Formula & Space group & Case & Theory & Remark & Result & observed \\
\hline
MoZrN$_2$ & R$\bar{3}$m & - & SCAN & - & calculated band gap 0.00 eV & - \\
Al$_2$Nb$_3$Hf$_3$C$_4$ & P$\bar{3}$m1 & +0.75% uniaxial deformation along [0001] & revPBE & - & calculated band gap 0.00 eV & - \\
B$_4$N$_3$As & P$\bar{6}$m2 & - & PET-OMat-S+D3(BJ) (machine-learned potential) & - & volume 11.7 Å³/atom & - \\
GeSb & Fm-3m & +1% biaxial strain in the (001) plane & PET-OMAD-S (machine-learned potential) & - & energy relative to the unstrained cell 2.431 meV/atom; mean in-plane stress, positive in tension 1.641 GPa & - \\
Cd$_2$SSe & Cm & - & BLYP & - & volume 29.6 Å³/atom & - \\
Sn$_3$ZrS$_8$ & R$\bar{3}$m & -1% uniaxial deformation along [0001] & PET-OMat-S (machine-learned potential) & - & energy relative to the unstrained cell 0.552 meV/atom; uniaxial stress, positive in tension -0.722 GPa & - \\
Rh & P63/mmc & - & vdW-DF-cx & - & volume 13.7 Å³/atom & Rh (Fm-3m): volume 13.75 Å³/atom (diffraction) \\
Sn$_2$GeSi$_5$ & Cm & under uniaxial strain of +2% in the [100] direction, other dimensions fixed & PBE & - & energy relative to the unstrained cell 3.825 meV/atom; uniaxial stress, positive in tension 2.419 GPa & - \\
Cs$_3$Cl$_2$Br & Immm & - & PBE & - & density 3.281 g/cm³; mean distance to the nearest neighbour 3.545 Å; lattice constant a 5.071 Å; lattice constant b 7.198 Å; lattice constant c 15.24 Å; mean distance from the Cs site to its 6 nearest neighbours 3.593 Å & - \\
MoWSeTe$_3$ & P3m1 & - & rev-vdW-DF2 & - & lowest optical phonon at the zone centre (negative if imaginary) 24.26 cm⁻¹ & - \\
alpha-MnS & Fm$\bar{3}$m & at a pressure of 3 GPa & revPBE & not the ground state & volume 16.6 Å³/atom & MnS (Fm-3m) at ambient pressure: volume 17.82 Å³/atom (diffraction) \\
FeRuBi$_2$O$_6$ & R3 & -2% biaxial strain parallel to (11$\bar{2}$0) & PBEsol & - & volume 11.9 Å³/atom & - \\
Co$_5$Fe$_2$ & I4/mmm & - & PET-OMat-S (machine-learned potential) & - & elastic constant C44 92.90 GPa; Poisson's ratio (Hill average) 0.329; longitudinal speed of sound in a polycrystal 5.243 km/s; transverse speed of sound in a polycrystal 2.647 km/s; elastic Debye temperature 395.9 K & - \\
NiCoF$_4$ & Cmmm & +1.2% biaxial strain parallel to (001) & mBJ & - & largest spin moment on one atom 2.855 μB & - \\
TaHfSi$_2$ & P4/mmm & - & PBEsol & - & elastic constant C13 41.13 GPa; elastic constant C33 367.9 GPa; elastic constant C44 26.92 GPa; Poisson's ratio (Hill average) 0.323; longitudinal speed of sound in a polycrystal 4.809 km/s; transverse speed of sound in a polycrystal 2.460 km/s & - \\
TaMoS$_2$Se$_2$ & P$\bar{6}$m2 & fixed MoReS$_2$Se$_2$ cell & PBE+D3(BJ) & - & mean distance to the nearest neighbour 2.487 Å; mean distance from the Ta site to its 6 nearest neighbours 2.455 Å & - \\